## LaAuInGa<sub>2</sub> (space group Imm2)
HISS results
calculated bandgap energy: 0.00 eV

## SrAgBiS<sub>3</sub> (space group P2<sub>1</sub>/m)
rev-vdW-DF2 results
calculated bandgap energy: 1.03 eV

## hexagonal Lu<sub>2</sub>O<sub>3</sub>
DFT (r2SCAN) results
calculated bandgap energy: 4.52 eV
experiment: Lu2O3 (Ia-3): band gap = 5.5 eV

## SrH<sub>2</sub>S<sub>2</sub>, ultrathin sheet, parallel bilayer, H-on-S stacking
HSE06+D3 results
calculated bandgap energy: 4.87 eV

## Ag<sub>2</sub>AlGaS<sub>4</sub> (space group P3m1), (1+1) SL
DFT (LDA) results
calculated bandgap energy: 0.86 eV

## CsAlAsH (space group P3m1)
HISS results
calculated bandgap energy: 3.10 eV

## MnNbCo<sub>4</sub> (space group Pmma), (2+2) SL
PBEsol+DMFT results
calculated bandgap energy: 0.00 eV

## Cs<sub>2</sub>Au<sub>2</sub>TeSe (space group Amm2), (1+1) SL
DFT (PBEsol) results
calculated bandgap energy: 1.60 eV

## NaCl-type KBr
GW (G₀W₀@PBE) results
calculated bandgap energy: 7.15 eV
experiment: band gap = 7.4 eV

## Pd<sub>3</sub>Cu<sub>2</sub>Sb (space group Cmmm)
hybrid DFT (HSE06) results
calculated bandgap energy: 0.00 eV

## L10 CoNi, (1+1) SL
hybrid DFT (HSE06) results
calculated bandgap energy: 0.00 eV

## wurtzite CdSe (space group P63mc)
DFT (r2SCAN) results
calculated bandgap energy: 1.09 eV
experiment: band gap = 1.74 eV (300 K)

## RbKNb<sub>2</sub>O<sub>6</sub> (space group Amm2), (2+2) SL
M08-HX results
calculated bandgap energy: 6.85 eV

## Ca<sub>2</sub>AgMg (space group P2<sub>1</sub>/m)
hybrid DFT (HSE06) results
calculated bandgap energy: 0.00 eV

## Cd<sub>4</sub>MgHgSe<sub>4</sub>Te<sub>2</sub> (space group Pmn2<sub>1</sub>), (2+2) SL
evGW0@PBEsol results
calculated bandgap energy: 1.00 eV

## KGaS<sub>2</sub> (space group C2)
hybrid DFT (HSE06) results
calculated bandgap energy: 4.19 eV